First-principles data

We ran HSE06 on CdSnN2 (#166) and found that its calculated band gap is 0.87 eV.
When WO3 (#129) is calculated with r2SCAN+rVV10, the E_form is -2.31 eV per atom. As measured, WO3 (P21/c) has a formation enthalpy of -842.9 kJ/mol.
We ran r2SCAN on Ti6CN5 (#12) and found that its Drude plasma frequency calculated with r2SCAN is 5.37 eV, its 300 K resistivity of 8-nm-wide square nanowires calculated with the r²SCAN functional is 31.0 μΩ cm, its ρ_ph(77 K) from Ziman's formula with r2SCAN is 1.16 μΩ cm, its τ_Drude(300 K) is 8.5 fs, its r2SCAN relative temperature coefficient of the electron-phonon resistivity, d(ln ρ)/dT, at room temperature is 0.464 % per K and its ρ_max/ρ_min over crystal directions in r2SCAN is 1.60.
When Sc5SiSe4 (#87) is calculated with r2SCAN, the cell volume per atom is 20.5 Å3/atom.
We ran r2SCAN on Co4Rh2O9 (#165) and found that its modulus of rigidity is 146 GPa and its E-modulus is 371 GPa.
When rhombohedral perovskite BiAlO3 is calculated with HSE06, the calculated smallest direct band-gap energy E_g,dir is 4.14 eV.
When NaLaSn3Te5 (#160) is calculated with HSE06+D3, the net magnetization is 0.00 Bohr magnetons per atom.
When the (140) surface plane of Nd2Zn6PbGe2 (#38) is calculated with r2SCAN, the specific surface energy is 0.92 J/m^2.
We ran r2SCAN on Nb2Se (#129) and found that its bulk elastic modulus is 65 GPa.
We ran r2SCAN on ZnSc8Ti9N18 (#12) and found that its modulus of rigidity is 182 GPa and its E-modulus is 439 GPa.
We ran r2SCAN on zircon-type YAsO4 (#141) (temperature: 300) and found that its lattice thermal conductivity along the most conductive direction at room temperature (BTE, r2SCAN) is 17.99 W m-1 K-1, its mean κ_lat at room temperature with no phonon–isotope scattering (r2SCAN phonon BTE) is 13.43 W m-1 K-1, its relative weight of four-phonon processes in the scattering of heat-conducting phonons at room temperature (r2SCAN Boltzmann transport) is 5.4 %, its MFP below which phonons contribute 50% of κ_lat at room temperature (r²SCAN, BTE) is 35.6 nm, its aa component of the lattice thermal conductivity tensor at room temperature (BTE with r2SCAN force constants) is 11.12 W m-1 K-1 and its κ_L along b at room temperature (r2SCAN, phonon BTE) is 11.12 W m-1 K-1.
We ran r2SCAN+DMFT at 600 K with a fixed double counting on Fe6GeTe4Se4 (#21) (double counting: fixed, bands: r2scan, kelvin: 600) and found that its relative change in resistivity for a tenfold reduction in the assumed scattering rate is 59 %.
We ran Boltzmann equation in r2SCAN, with As's mass set to 31 on CsRb4GeAs3 (#62) (temperature: 300, mass of: As, mass: 31.0) and found that its relative coherence contribution to the lattice thermal conductivity at room temperature (BTE, r2SCAN, one element's mass changed) is 30.62 %, its r2SCAN BTE 4ph share of heat-carrying phonon scattering at room temperature with mass substitution on one element is 14.3 %, its phonon MFP at 50% κ_L accumulation at room temperature from the r2SCAN BTE with the atomic mass of one element modified is 13.9 nm, its a-axis lattice thermal conductivity κ_lat at room temperature with mass substitution on one element (r2SCAN, phonon BTE) is 0.31 W m-1 K-1, its phonon thermal conductivity along the b axis at room temperature from r²SCAN Boltzmann transport calculations with the mass of one atomic species modified is 0.53 W m-1 K-1 and its c-axis lattice thermal conductivity at room temperature from the Boltzmann transport equation in r2SCAN with the atomic mass of one element altered is 0.41 W m-1 K-1.
When Cu3Ge18O32 (#8) is calculated with r2SCAN, the net magnetization is 0.00 Bohr magnetons per atom.
When HgSi3C3 (Pm-3n) (temperature: 300) is calculated with Boltzmann equation in r2SCAN, the isotropic average of the lattice thermal conductivity at room temperature at the r2SCAN level is 81.86 W m-1 K-1, the minimum principal component of κ_ph(300 K) from the BTE at the r²SCAN level is 81.86 W m-1 K-1, the ratio of maximum to minimum directional lattice thermal conductivity at room temperature from the Boltzmann transport equation with the r2SCAN functional is 1.00, the mode-averaged phonon linewidth normalized by frequency at room temperature with the r2SCAN meta-GGA is 0.3 % and the Wigner coherence term as a fraction of the total lattice thermal conductivity at room temperature (r2SCAN, Boltzmann transport) is 1.00 %.
We ran r2SCAN on chalcopyrite MgSiN2 and found that its modulus of rigidity is 107 GPa and its E-modulus is 269 GPa. As measured, MgSiN2 (Pna21) has a shear modulus of 113 GPa (powder) and a Young's modulus of 281 GPa (powder).
We ran HSE06 on InI (#225) and found that its HSE06 hole complexity factor is 3.8, its hole mass m_h along the lowest-mass direction with the HSE06 hybrid functional is 0.24 m0, its HSE06 hole effective mass along the heaviest direction is 0.24 m0, its min[E_VB1(k) − E_VB2(k)] for the top two valence bands near the VBM (HSE06) is 2.29 eV, its assured HSE06 complexity factor for holes is 3.8 and its assured HSE06 hole DOS effective mass is 0.58 m0.
We ran r2SCAN on the (112) surface plane of Pd2Ga (#62) and found that its vacuum work function is 4.62 eV.
We ran r2SCAN on K2HgZn2GeTe6 (#15) and found that its modulus of rigidity is 9 GPa and its E-modulus is 23 GPa.
We ran anisotropic Eliashberg theory in r2SCAN on Pd4Cu2AgH3 (#107) and found that its T_c (anisotropic Eliashberg, r2SCAN, any SOC correction included) is 13.2 K.
We ran r2SCAN on Ba2GeAs2P2 (I212121) and found that its E_form is -0.86 eV per atom.
When BaCu2O4 (#65) (start: r²SCAN) is calculated with GW (G0W0@r2SCAN), the calculated band gap is 2.64 eV.
We ran r2SCAN on Sc2SiSe (#63) and found that its middle principal plasma frequency normalised by the highest is 0.77, its flat-surface solar absorptance is 56 %, its luminous transmittance in daylight (200 nm film) is 0.00 %, its −ε′/ε″ (555 nm) is 0.00, its 555 nm reflectivity is 37 % and its variation of reflectance R with polarisation at 555 nm is 17 points.
We ran PBEsol on HfSiTe (#129) and found that its ρ_el-ph (T = 300 K, lowest-resistivity direction) is 12.25 μΩ cm, its ratio of the resistivity along the least conductive direction to that along the most conductive is 7.20, its resistivity due to phonon scattering at 77 K, calculated with Ziman's formula is 2.27 μΩ cm, its temperature coefficient of the phonon-limited resistivity at room temperature is 0.387 % per K, its τ_Drude(300 K) is 25.3 fs and its ħω_p (PBEsol) is 3.36 eV.
We ran Boltzmann equation in PET-OMat, on a structure that the potential relaxed and DFT didn't on BaCeAs2 (#227) (temperature: 300) and found that its proportion of lattice thermal conductivity due to interband phonon tunnelling at room temperature (Boltzmann transport, machine-learned interatomic potential) is 6.47 %, its four-phonon scattering fraction for heat-carrying phonons at room temperature (BTE, MLIP) is 9.3 %, its thermal-conductivity-weighted median phonon mean free path at room temperature from the BTE with a machine-learning interatomic potential is 32.9 nm, its lattice contribution to the a-axis thermal conductivity at room temperature (MLFF + BTE) is 5.67 W m-1 K-1, its bb component of the lattice thermal conductivity tensor at room temperature (BTE with MLIP force constants) is 5.67 W m-1 K-1 and its κ_ph ∥ c (300 K, BTE, ML potential) is 5.67 W m-1 K-1.
When Sc6Si10O29 (#5) is calculated with r2SCAN, the modulus of rigidity is 69 GPa and the E-modulus is 177 GPa.
We ran r2SCAN on YCoSn (#62) and found that its cell volume per atom is 21.1 Å3/atom.
When LiBaInTe2 (#160) is calculated with r2SCAN, the E_form is -1.19 eV per atom.
When Rh2O3(II)-type Fe2O3 is calculated with r2SCAN+U, the maximum local moment m_max is 3.90 μB, the J_s is 0.00 T and the min(E_non-FM) − E_FM is -215 meV per magnetic atom. As measured, Fe2O3 (R-3c) has an ordered moment of 4.22 μB (powder, for Fe, neutron diffraction). As measured, Fe2O3 (γ (maghemite)) has a saturation magnetisation of 0.503 T (bulk).
When the (110) surface plane of ordered Sn0.125Ge0.875B3 (#8) is calculated with r2SCAN (remark: may be polar), the specific surface energy is 2.14 J/m^2.
We ran Boltzmann equation in PET-MAD, on a structure that the potential relaxed and DFT didn't on Sr2ZnSb2 (Cmc21) (temperature: 300) and found that its proportion of lattice thermal conductivity due to interband phonon tunnelling at room temperature (Boltzmann transport, machine-learned interatomic potential) is 16.41 %, its four-phonon scattering fraction for heat-carrying phonons at room temperature (BTE, MLIP) is 7.7 %, its thermal-conductivity-weighted median phonon mean free path at room temperature from the BTE with a machine-learning interatomic potential is 10.3 nm, its lattice contribution to the a-axis thermal conductivity at room temperature (MLFF + BTE) is 1.47 W m-1 K-1, its bb component of the lattice thermal conductivity tensor at room temperature (BTE with MLIP force constants) is 0.71 W m-1 K-1 and its κ_ph ∥ c (300 K, BTE, ML potential) is 0.98 W m-1 K-1. Measurements on Sr2ZnSb2 (P63/mmc) find a thermal conductivity of 0.63 W/(m K) (polycrystal, 280 K, less the electrons' part, PPMS four-probe thermal transport).
We ran r2SCAN+rVV10, from the optical spectrum on LiMg3Pd3GeSb2 (#44) and found that its free-carrier plasma energy is 5.14 eV.